Computed values

With DFT-PBEsol, we obtain for O2 Si1 (No. 9) a V/N of 15.5 Å³ per atom. In experiments on it, the volume is 14.74 Å³/atom (diffraction).

Calculations on intermetallic AgNi3In2 (No. 187) with DFT-PBE yield a V/N of 17.3 Å³ per atom.

Calculations on bcc Ca with DFT-PBEsol yield a V/N of 40.4 Å³ per atom. When Ca (Fm-3m) is measured, the volume is 43.63 Å³/atom (299 K, diffraction).

Calculations on CuSn3O4 (copper tin oxide) (No. 99) (at 1.5 GPa) with DFT (LDA) yield a V/N of 15.2 Å³ per atom.

With DFT-PBE, we obtain for B1 C2 Zr3 (No. 139) (at 16 GPa) a V/N of 12.6 Å³ per atom.

With DFT (LDA), we obtain for D022 NbAl3 (I4/mmm) a V/N of 15.3 Å³ per atom.

With PET-MAD-S 1.6 (machine-learned potential), we obtain for fluorite-type PtGa2 (No. 225) a V/N of 17.5 Å³ per atom. Measurements on it find a volume of 17.21 Å³/atom (diffraction).

Calculations on Cs2InScH6 (Fm-3m) with DFT-PBEsol yield a V/N of 18.4 Å³ per atom.

Calculations on SnWO5 (I4mm) with PET-MAD-S 1.6 (machine-learned potential) yield a V/N of 18.4 Å³ per atom.

With DFT-PBE, we obtain for KCl (potassium chloride) a V/N of 32.5 Å³ per atom. In experiments on it, the volume is 31.15 Å³/atom (diffraction).

With DFT-PBE, we obtain for hexagonal CdS (at 3 GPa) a V/N of 24.8 Å³ per atom. In the lab, CdS (P63mc) at ambient pressure shows a volume of 25.12 Å³/atom (diffraction).

With PET-OMAD-S (machine-learned potential), we obtain for beta′-TaRu (+2.4% uniaxial strain along [100]) a V/N of 15.5 Å³ per atom. In experiments on unstrained TaRu (P4/mmm), the volume is 15.37 Å³/atom (diffraction).

Calculations on wurtzite SnC (+0.75% biaxial strain in the (0001) plane) with DFT-PBE yield a V/N of 16.6 Å³ per atom.

Calculations on Ge1 Pb12 Sn1 (No. 160) with AM05 yield a V/N of 40.6 Å³ per atom.

Calculations on intermetallic Fe8Co7Ni (No. 123) (+1% biaxial strain in the (001) plane) with DFT-PBE yield a V/N of 11.6 Å³ per atom.

Calculations on YMg3Si2 (yttrium magnesium silicide) (No. 191) (at 0.5 GPa) with PET-MAD-S 1.6 (machine-learned potential) yield a V/N of 20.5 Å³ per atom.

With MS2, we obtain for Ho (No. 194) a V/N of 32.3 Å³ per atom. When it is measured, the volume is 31.12 Å³/atom (diffraction).

Calculations on Se3 Te1 Zn4 (No. 156) with DFT (LDA) yield a V/N of 23.2 Å³ per atom.

With DFT-PBEsol, we obtain for intermetallic CoFe (No. 166) a V/N of 10.9 Å³ per atom. Measurements on CoFe (Pm-3m) find a volume of 11.66 Å³/atom (diffraction).

With DFT-PBEsol, we obtain for HfNbN2 (hafnium niobium nitride) (No. 8) a V/N of 10.9 Å³ per atom.

Calculations on P8 Si3 Sn3 (No. 174) with PET-OMat-S (machine-learned potential) yield a V/N of 25.6 Å³ per atom.

With PET-OMat-S (machine-learned potential), we obtain for CSiO4 (I41md) a V/N of 9.8 Å³ per atom.

Calculations on C1 Si1 Sn1 Ta1 (No. 25) with DFT-PBE yield a V/N of 17.1 Å³ per atom.

Calculations on Sr2NbInO6 (strontium niobium indium oxide) (No. 225) with PET-OMat-S+D3(BJ) (machine-learned potential) yield a V/N of 13.9 Å³ per atom. Experimentally, Sr2NbInO6 (P21/c) has a volume of 13.36 Å³/atom (diffraction).

With MACE-MPA-0 (machine-learned potential), we obtain for layered perovskite K2La2Ti3O10 a V/N of 13.6 Å³ per atom.

Calculations on KNaTa2O6 (P4/mmm) with DFT-PBEsol yield a V/N of 12.5 Å³ per atom.

Calculations on FeCoB2 (iron cobalt boride) (No. 119) (-0.75% biaxial strain in the (001) plane) with MACE-MPA-0 (machine-learned potential) yield a V/N of 7.7 Å³ per atom.

With SevenNet-0 (machine-learned potential), we obtain for Pt2Si3 (P63/mmc) a V/N of 16.3 Å³ per atom.

With PBE+D3(BJ), we obtain for Bi2 S3 Sb2 Se3 (No. 160) (at 3 GPa) a V/N of 24.3 Å³ per atom.

With SevenNet-0 (machine-learned potential), we obtain for Y3InN4 (yttrium indium nitride) (No. 166) a V/N of 14.4 Å³ per atom.

Calculations on TiPt3Si4 (Pm) (-2.25% biaxial strain in the (001) plane) with DFT-PBEsol yield a V/N of 14.7 Å³ per atom.

With r²SCAN+rVV10, we obtain for Cd2 S1 Se1 (No. 129) a V/N of 21.3 Å³ per atom.